Benchmark for 1T-Ta2CS2

Lattice constant a. Calculations give 3.269 Å with r²SCAN+D3(BJ). Measurements give 3.265 Å (experimental cell quoted from ICSD 23790).

Lattice constant c. Calculations give 8.566 Å with r²SCAN+D3(BJ). Experiment gives 8.537 Å (experimental cell quoted from ICSD 23790).